Computed values

Crystal, Space group, Theory, Remark, Result, expt.
BaPdIn5, "P4/mmm, No. 123", r²SCAN, -, Fermi-level DOS projected onto Ba 5d orbitals (per eV per Ba atom) 0.43; Fermi-level DOS projected onto Pd 4d orbitals (per eV per Pd atom) 0.17; Fermi-level DOS projected onto In 5s orbitals (per eV per In atom) 0.071; Fermi-level DOS projected onto In 5p orbitals (per eV per In atom) 0.33, -
MgSn2, Fddd, r²SCAN, -, density of electronic states at ε_F 0.43 per eV per atom, -
Mg3NiPd2In3, "P-62m, No. 189", r²SCAN, -, interband contribution to ε_2 at 3 eV 13; interband contribution to ε_2 at 5 eV 4.5, -
C12H12Cl4N2O2U, P-1, r2SCAN+rVV10, -, formation energy -0.54 eV/atom, -
C11H9N5OS, "P-1, No. 2", r2SCAN+rVV10, -, S quadrupolar coupling constant C_Q (absolute value) 35.0 MHz; highest ν_NQR(S) 19.0 MHz, -
CrVO3, "R3c, No. 161", r2SCAN+U shifted to the HSE06 gap, -, ordinary index n_o at 589 nm (E ⊥ c) 2.41; n_c(589 nm) 2.42, -
Bi25FeO40, "P23, No. 195", r2SCAN+U, -, "electron density-of-states effective mass 6.0 m₀; conduction band effective density of states N_c at 300 K 3.7e+20 per cm³; energy offset of the next same-spin conduction band 1.34 eV; absolute energy difference between the majority- and minority-spin conduction band edges 0.00 eV; effective mass (holes) 10 m₀; m*_DOS,h 5.6 m₀", -
Rb3Zn2PdF9, P-3m1, r²SCAN, -, maximum sphere-projected spin moment 1.40 μB, -
Ir2ZnGa, "P4/mmm, No. 123", r²SCAN, "metallic, and in good metals electrons carry most of the heat", electronic thermal conductivity κ_e at 300 K estimated using the Wiedemann-Franz law 240 W m⁻¹ K⁻¹; bulk/shear modulus ratio 2.25; speed of sound (longitudinal) 4.94 km/s; transverse speed of sound 2.61 km/s; mean sound velocity v_m 2.92 km/s; θ_D 363 K; amorphous limit of the lattice thermal conductivity 0.99 W m⁻¹ K⁻¹, -
Al2HfO5, "Cmcm, No. 63", r²SCAN, -, energy spacing of the two uppermost valence bands 0.20 eV, -
Y5Ir2Bi, "I4/mcm, No. 140", r²SCAN, -, bulk modulus K 61 GPa, -
C9H9BN6O3, P63/m, r2SCAN+rVV10, -, bulk modulus K 17 GPa, -
Sc2NiIn2Sn4, "Cmmm, No. 65", r²SCAN, -, C44 47.1 GPa; C55 57.1 GPa; C66 29.0 GPa, -
C3H6N4O5, "P2_1/c, No. 14", r2SCAN+rVV10, -, volume 8.7 Å³/atom, "volume = 9.17 Å³/atom (103 K, diffraction)"
CsRhP2S7, "C2, No. 5", r2SCAN+rVV10, -, principal EFG component V_zz at the P site 2.88 ×10²¹ V/m²; EFG asymmetry (P) 0.79, -
CsAcZnSe3, Cmcm, r2SCAN+rVV10, -, Zn quadrupolar coupling constant C_Q (absolute value) 16.1 MHz; highest ν_NQR(Zn) 4.82 MHz; principal EFG component V_zz at the Ac site 14.5 ×10²¹ V/m²; EFG asymmetry (Ac) 0.23, -
CeAm2O6, P-3m1, r²SCAN, -, theoretical energy gap 0.00 eV, -
wurtzite CdO, P63mc, r2SCAN shifted to the HSE06 gap, -, ordinary index n_o at 589 nm (E ⊥ c) 2.11; n_c(589 nm) 2.23, "CdO (Fm-3m): refractive index = 2.49 (at 671 nm, lithium light); CdO (rock salt): refractive index = 2.49"
CsSeF6, "R-3m, No. 166", r²SCAN, -, net magnetic moment μ 0.00 μB per atom, -
Sr3La3ScSe8, R-3m, r2SCAN+rVV10, -, unscreened free-electron (Drude) plasma energy 2.67 eV; lowest of the three principal unscreened plasma energies 2.58 eV; lowest plasmon energy 1.20 eV; spectral width of the transmission window above the plasmon 0.48 eV; solar-weighted absorptance of an optically thick sample 75 %; visible light transmission (VLT) through a 10 nm film 89 %, -
ordered Hf0.25Zr0.75N, "R-3m, No. 166", r²SCAN, -, Fermi-level DOS projected onto Hf 5d orbitals (per eV per Hf atom) 0.38; Fermi-level DOS projected onto Zr 4d orbitals (per eV per Zr atom) 0.52; Fermi-level DOS projected onto N 2p orbitals (per eV per N atom) 0.10, -
Rb4NpPu3O8, "R-3m, No. 166", r²SCAN, -, electron band mass 14.00 m₀, -
NaMgNpCl6, "P-31c, No. 163", r2SCAN+rVV10, -, μ_0M 0.20 T, -
K3P7, "P4_1, No. 76", r2SCAN+rVV10, -, volume 27.6 Å³/atom, -